Calculations on Pd4Au3Ga (I4/mmm) with DFT (r2SCAN) yield a volume of 15.8 Å³/atom.

Calculations on Y2Cu2Sn (Cmmm) with DFT (r2SCAN) yield a volume of 21.2 Å³/atom.

With DFT (r2SCAN), we obtain for Th2IrAu (R-3m) a volume of 26.8 Å³/atom.

Calculations on CaHgZn2S4 (I-42m) with DFT (r2SCAN) yield a volume of 23.5 Å³/atom.

With DFT (PBEsol), we obtain for wurtzite MgS (P63mc) a volume of 22.6 Å³/atom. Measurements on MgS (Fm-3m) find a volume of 17.61 Å³/atom (diffraction).

With DFT (r2SCAN), we obtain for K2HgSnSe4 (I-42m) a volume of 29.1 Å³/atom. Experiment gives K2HgSnSe4 (I-42m) a volume of 28.27 Å³/atom (diffraction).

With DFT (r2SCAN), we obtain for Sm2Ir2Cu (Immm) a volume of 20.1 Å³/atom.

Calculations on Cu2CdGeTe2Se2 (C2) with r2SCAN+rVV10 yield a volume of 25.4 Å³/atom.

Calculations on stannite Ag2CdGeSe4 with DFT (r2SCAN) yield a volume of 26.4 Å³/atom.

With rev-vdW-DF2, we obtain for HfSb (Cmcm) a volume of 22.7 Å³/atom.

With r2SCAN+rVV10, we obtain for Li3IrIn4 (I4/mmm) a volume of 17.3 Å³/atom.

Calculations on ScFeCo2 (R-3m) with DFT (r2SCAN) yield a volume of 13.6 Å³/atom.

With r2SCAN+rVV10, we obtain for Ba2W2N5 (C2/m) a volume of 16.6 Å³/atom.

With r2SCAN+rVV10, we obtain for wurtzite MgTe (P63mc) a volume of 33.5 Å³/atom. Experiment gives MgTe (P63mc) a volume of 33.00 Å³/atom (diffraction).

Calculations on Ni6Zn2C (Fm-3m) with DFT (r2SCAN) yield a volume of 10.5 Å³/atom.

Calculations on CuHg2AlS4 (I-4) with DFT (r2SCAN) yield a volume of 21.8 Å³/atom.